First-principles data

According to DD-r²SCANH, InAl₄P₃As₂ (space group Imm2) ((001) plane strained biaxially by -1.2%) has a calculated Eg^dir of 2.608 eV.
At the DFT-PBEsol level, anatase TiO₂ (under uniaxial strain of +1.5% in the [110] direction) (remark: without LO-TO splitting) shows a highest phonon wavenumber at q = 0 (without LO–TO splitting) of 614 cm-1. Experiment gives unstrained TiO2 (anatase, I41/amd) a highest zone-centre phonon of 639 cm⁻¹ (powder, Raman).